zinc-blende GaN (space group F-43m), (110) surface, 8.0 Å film | HSE06@PBE | calculated smallest valence-to-conduction band gap at the same k-point: 2.644 eV; vs experiment: bulk GaN (zincblende, F-43m): band gap = 3.3 eV (low temperature)
2H-MoTe2, ultrathin sheet, 1-layer-thick film | LDA | calculated smallest valence-to-conduction band gap at the same k-point: 1.235 eV; vs experiment: bulk MoTe2 (P63/mmc): smallest direct gap = 1.06 eV (spectroscopic ellipsometry)